{"formula": "Pb2AlNbO6", "sg": "P4/mmm", "xc": "MACE-MPA-0 (machine-learned potential)", "shear modulus (VRH average) [GPa]": 91.24, "E_VRH [GPa]": 231.4, "stiffness matrix element C11 [GPa]": 293.7, "stiffness matrix element C12 [GPa]": 104.6, "stiffness matrix element C13 [GPa]": 113.7, "stiffness matrix element C33 [GPa]": 247.8}
{"formula": "WSiC2", "sg": "P-4m2", "xc": "SevenNet-0 (machine-learned potential)", "shear modulus (VRH average) [GPa]": 45.34, "E_VRH [GPa]": 127.9, "stiffness matrix element C11 [GPa]": 377.5, "stiffness matrix element C12 [GPa]": 124.1, "stiffness matrix element C13 [GPa]": 212.6, "stiffness matrix element C33 [GPa]": 284.7}
{"formula": "ordered Sn0.625Si0.375", "sg": "P-43m", "xc": "DFT (LDA)", "shear modulus (VRH average) [GPa]": 38.84, "E_VRH [GPa]": 95.97, "stiffness matrix element C11 [GPa]": 98.66, "stiffness matrix element C12 [GPa]": 41.33, "stiffness matrix element C44 [GPa]": 47.60, "Hill-averaged Poisson ratio": 0.235}
{"formula": "diamond-cubic Ge", "sg": "Fd-3m", "xc": "Tersoff (force field)", "shear modulus (VRH average) [GPa]": 57.92, "E_VRH [GPa]": 138.5, "stiffness matrix element C11 [GPa]": 138.3, "stiffness matrix element C12 [GPa]": 44.66, "stiffness matrix element C44 [GPa]": 66.79, "Hill-averaged Poisson ratio": 0.196, "experimental value": "shear modulus 56.46 GPa, Young's modulus 137.1 GPa (diamond, single crystal, in the (111) plane), C11 129.2 GPa (diamond, single crystal), C12 48.3 GPa (single crystal, 300 K), C44 68.16 GPa, Poisson's ratio 0.278 (cubic)"}
{"formula": "NbTiGe2Si2", "sg": "F222", "xc": "MACE-MPA-0 (machine-learned potential)", "shear modulus (VRH average) [GPa]": 116.8, "E_VRH [GPa]": 285.6}
{"formula": "CdHgZnSe3", "sg": "P3m1", "xc": "Stillinger-Weber (force field)", "shear modulus (VRH average) [GPa]": 25.53, "E_VRH [GPa]": 66.69, "stiffness matrix element C11 [GPa]": 100.7, "stiffness matrix element C12 [GPa]": 42.25, "stiffness matrix element C13 [GPa]": 35.80, "stiffness matrix element C33 [GPa]": 89.07}
{"formula": "ordered Sn0.5Ge0.5", "sg": "P63mc", "xc": "DFT (PBE)", "shear modulus (VRH average) [GPa]": 29.40, "E_VRH [GPa]": 72.68, "stiffness matrix element C11 [GPa]": 88.75, "stiffness matrix element C12 [GPa]": 28.90, "stiffness matrix element C13 [GPa]": 18.54, "stiffness matrix element C33 [GPa]": 103.5}
{"formula": "SC16 AlAs", "xc": "GFN1-xTB (tight binding)", "shear modulus (VRH average) [GPa]": 35.25, "E_VRH [GPa]": 89.94, "E − EWZ [meV/atom]": 17.57, "Hill-averaged Poisson ratio": 0.276, "theoretical Vickers hardness (Hv, empirical model) [GPa]": 5.323, "speed of sound (longitudinal, polycrystalline) [km s⁻¹]": 5.107, "experimental value": "AlAs (F-43m): shear modulus 44 GPa, Young's modulus 116 GPa, Knoop hardness 5 GPa, longitudinal speed of sound 5.7 km/s (approximate, derived from GaAs/AlAs superlattice line frequencies with elastic model, along growth axis, Raman folded acoustic phonons); AlAs (zincblende, F-43m): Poisson's ratio 0.3"}
{"formula": "nevskite (BiSe)", "xc": "GFN1-xTB (tight binding)", "shear modulus (VRH average) [GPa]": 19.91, "E_VRH [GPa]": 53.87, "stiffness matrix element C11 [GPa]": 96.67, "stiffness matrix element C12 [GPa]": 46.48, "stiffness matrix element C13 [GPa]": 50.48, "stiffness matrix element C33 [GPa]": 68.82}
{"formula": "Ga3P2As", "sg": "P3m1", "case": "lattice parameters set to In3P2As values", "xc": "DFT (LDA)", "remark": "doubtful", "shear modulus (VRH average) [GPa]": 33.96, "E_VRH [GPa]": 68.03, "stiffness matrix element C11 [GPa]": 68.99, "stiffness matrix element C12 [GPa]": 2.54, "stiffness matrix element C13 [GPa]": -3.29, "stiffness matrix element C33 [GPa]": 74.94}
{"formula": "Mg2CdZn3O6", "sg": "Cm", "xc": "DFT (PBEsol)", "shear modulus (VRH average) [GPa]": 35.95, "E_VRH [GPa]": 98.53, "Hill-averaged Poisson ratio": 0.371, "speed of sound (longitudinal, polycrystalline) [km s⁻¹]": 5.893, "transverse sound velocity vt of the polycrystalline aggregate [km s⁻¹]": 2.672}
{"formula": "KF", "sg": "Fm-3m", "xc": "DFT (LDA)", "shear modulus (VRH average) [GPa]": 21.34, "E_VRH [GPa]": 55.37, "stiffness matrix element C11 [GPa]": 100.4, "stiffness matrix element C12 [GPa]": 18.09, "stiffness matrix element C44 [GPa]": 13.30, "experimental value": "shear modulus 16.4 GPa, Young's modulus 42.58 GPa (NaCl structure, polycrystal, 298 K, Voigt-Reuss-Hill average of single-crystal constants, from single-crystal elastic constants), C11 65.6 GPa (NaCl type, single crystal, 298 K), C12 14.9 GPa (rock salt, single crystal), C44 12.52 GPa (NaCl type, single crystal, 300 K, adiabatic)"}
{"formula": "Sn3Se2Te", "sg": "P-3m1", "xc": "DFT (PBE)", "remark": "doubtful", "shear modulus (VRH average) [GPa]": 28.90, "E_VRH [GPa]": 71.86, "stiffness matrix element C11 [GPa]": 83.54, "stiffness matrix element C12 [GPa]": 23.17, "stiffness matrix element C13 [GPa]": 34.22, "stiffness matrix element C33 [GPa]": 69.45}
{"formula": "Mo2RuN3", "sg": "Cmc21", "xc": "MACE-MPA-0 (machine-learned potential)", "shear modulus (VRH average) [GPa]": 136.3, "E_VRH [GPa]": 360.8, "Hill-averaged Poisson ratio": 0.324, "speed of sound (longitudinal, polycrystalline) [km s⁻¹]": 7.445, "transverse sound velocity vt of the polycrystalline aggregate [km s⁻¹]": 3.799, "θD from the mean sound velocity [K]": 591.8}
{"formula": "rock-salt MgS", "sg": "Fm-3m", "xc": "DFT (PBE)", "shear modulus (VRH average) [GPa]": 51.74, "E_VRH [GPa]": 125.9, "stiffness matrix element C11 [GPa]": 138.8, "stiffness matrix element C12 [GPa]": 41.63, "stiffness matrix element C44 [GPa]": 53.94}
{"formula": "AlN", "sg": "Fm-3m", "xc": "MEAM (force field)", "shear modulus (VRH average) [GPa]": 214.8, "E_VRH [GPa]": 511.8, "E − EWZ [meV/atom]": 66.22, "experimental value": "AlN (P63mc): shear modulus 130.8 GPa; AlN (hexagonal, P63mc): Young's modulus 330 GPa"}
{"formula": "wurtzite InP", "xc": "GFN1-xTB (tight binding)", "shear modulus (VRH average) [GPa]": 25.63, "E_VRH [GPa]": 68.28, "stiffness matrix element C11 [GPa]": 103.7, "stiffness matrix element C12 [GPa]": 51.81, "stiffness matrix element C13 [GPa]": 43.29, "stiffness matrix element C33 [GPa]": 126.7, "experimental value": "InP (F-43m): shear modulus 34 GPa, Young's modulus 89 GPa"}
{"formula": "NaMgGa2Ge2", "sg": "P3m1", "xc": "PET-OMat-S (machine-learned potential)", "shear modulus (VRH average) [GPa]": 9.35, "E_VRH [GPa]": 26.25, "stiffness matrix element C11 [GPa]": 66.15, "stiffness matrix element C12 [GPa]": 64.08, "stiffness matrix element C13 [GPa]": 26.39, "stiffness matrix element C33 [GPa]": 57.26}
{"formula": "TiNb2CN2", "sg": "P-6m2", "xc": "PET-OMat-S (machine-learned potential)", "shear modulus (VRH average) [GPa]": 164.1, "E_VRH [GPa]": 410.0, "stiffness matrix element C11 [GPa]": 494.8, "stiffness matrix element C12 [GPa]": 154.1, "stiffness matrix element C13 [GPa]": 121.8, "stiffness matrix element C33 [GPa]": 687.7}
{"formula": "WMnFe4", "sg": "P63mc", "xc": "SevenNet-0 (machine-learned potential)", "shear modulus (VRH average) [GPa]": 72.33, "E_VRH [GPa]": 192.7, "stiffness matrix element C11 [GPa]": 305.0, "stiffness matrix element C12 [GPa]": 140.5, "stiffness matrix element C13 [GPa]": 130.5, "stiffness matrix element C33 [GPa]": 304.1}
{"formula": "CdHgSSe", "sg": "Pmm2", "xc": "DFT (PBEsol)", "shear modulus (VRH average) [GPa]": 15.19, "E_VRH [GPa]": 41.78, "Hill-averaged Poisson ratio": 0.375, "speed of sound (longitudinal, polycrystalline) [km s⁻¹]": 3.398, "transverse sound velocity vt of the polycrystalline aggregate [km s⁻¹]": 1.518, "θD from the mean sound velocity [K]": 170.6}
{"formula": "AgNiF4", "sg": "Cmmm", "xc": "SevenNet-0 (machine-learned potential)", "shear modulus (VRH average) [GPa]": 11.85, "E_VRH [GPa]": 33.62}
{"formula": "WSi3O8", "sg": "Pmm2", "xc": "MACE-MPA-0 (machine-learned potential)", "shear modulus (VRH average) [GPa]": 144.1, "E_VRH [GPa]": 363.3}
{"formula": "HfNbB4", "sg": "P6/mmm", "xc": "PET-OMAD-S (machine-learned potential)", "shear modulus (VRH average) [GPa]": 197.0, "E_VRH [GPa]": 464.5, "stiffness matrix element C11 [GPa]": 538.0, "stiffness matrix element C12 [GPa]": 70.41, "stiffness matrix element C13 [GPa]": 158.9, "stiffness matrix element C33 [GPa]": 336.9, "experimental value": "Nb0.5Hf0.5B2 (alloy, P6/mmm): Young's modulus 586 GPa (97.4% dense, micro-indentation at 3 N)"}
{"formula": "rock-salt TaC", "sg": "Fm-3m", "case": "under 3 GPa", "xc": "PET-OMAD-S (machine-learned potential)", "shear modulus (VRH average) [GPa]": 159.5, "E_VRH [GPa]": 410.3, "stiffness matrix element C11 [GPa]": 691.2, "stiffness matrix element C12 [GPa]": 134.3, "stiffness matrix element C44 [GPa]": 107.9, "Hill-averaged Poisson ratio": 0.286, "experimental value": "TaC (B1, Fm-3m) at ambient pressure: C11 595 GPa (single crystal, ultrasonics), C12 150 GPa (single crystal, neutron data), C44 153 GPa (single crystal, ultrasonics); TaC (Fm-3m) at ambient pressure: shear modulus 216 GPa (room-temperature experiment of Brown et al. 1966), Young's modulus 537 GPa (room-temperature experiment of Brown et al. 1966), Poisson's ratio 0.25"}
{"formula": "ZrTi3Si4", "sg": "Pm", "xc": "PET-OMAD-S (machine-learned potential)", "shear modulus (VRH average) [GPa]": 93.25, "E_VRH [GPa]": 229.4, "Hill-averaged Poisson ratio": 0.230, "speed of sound (longitudinal, polycrystalline) [km s⁻¹]": 7.505, "transverse sound velocity vt of the polycrystalline aggregate [km s⁻¹]": 4.444, "θD from the mean sound velocity [K]": 590.8}
{"formula": "WGeSi", "sg": "I4mm", "xc": "PET-MAD-S 1.6 (machine-learned potential)", "shear modulus (VRH average) [GPa]": 152.7, "E_VRH [GPa]": 360.7, "stiffness matrix element C11 [GPa]": 347.9, "stiffness matrix element C12 [GPa]": 106.4, "stiffness matrix element C13 [GPa]": 93.92, "stiffness matrix element C33 [GPa]": 412.9}
{"formula": "ZrWC", "sg": "P3m1", "case": "lattice parameters set to TiWC values", "xc": "PET-OMat-S (machine-learned potential)", "shear modulus (VRH average) [GPa]": 110.7, "E_VRH [GPa]": 301.7, "stiffness matrix element C11 [GPa]": 575.5, "stiffness matrix element C12 [GPa]": 235.4, "stiffness matrix element C13 [GPa]": 269.0, "stiffness matrix element C33 [GPa]": 594.8}
{"formula": "Ti2TaWCo8", "sg": "R3m", "xc": "EAM (force field)", "shear modulus (VRH average) [GPa]": 72.57, "E_VRH [GPa]": 192.4, "stiffness matrix element C11 [GPa]": 287.3, "stiffness matrix element C12 [GPa]": 135.6, "stiffness matrix element C13 [GPa]": 128.5, "stiffness matrix element C33 [GPa]": 298.4}
{"formula": "AlGa2N3", "sg": "P3m1", "xc": "PET-OMat-S (machine-learned potential)", "shear modulus (VRH average) [GPa]": 115.0, "E_VRH [GPa]": 282.9, "stiffness matrix element C11 [GPa]": 342.3, "stiffness matrix element C12 [GPa]": 105.4, "stiffness matrix element C13 [GPa]": 79.50, "stiffness matrix element C33 [GPa]": 360.5}
{"formula": "MgZn3S4", "sg": "P3m1", "case": "on the lattice of CdZn3S4", "xc": "PET-MAD-S 1.6+D3(BJ) (machine-learned potential)", "shear modulus (VRH average) [GPa]": 29.19, "E_VRH [GPa]": 76.07, "stiffness matrix element C11 [GPa]": 106.2, "stiffness matrix element C12 [GPa]": 47.33, "stiffness matrix element C13 [GPa]": 36.69, "stiffness matrix element C33 [GPa]": 126.0}
{"formula": "Ta3VC4", "sg": "C2/m", "xc": "PET-OMat-S (machine-learned potential)", "shear modulus (VRH average) [GPa]": 174.7, "E_VRH [GPa]": 438.1, "Hill-averaged Poisson ratio": 0.254, "speed of sound (longitudinal, polycrystalline) [km s⁻¹]": 6.544, "transverse sound velocity vt of the polycrystalline aggregate [km s⁻¹]": 3.758, "θD from the mean sound velocity [K]": 562.7}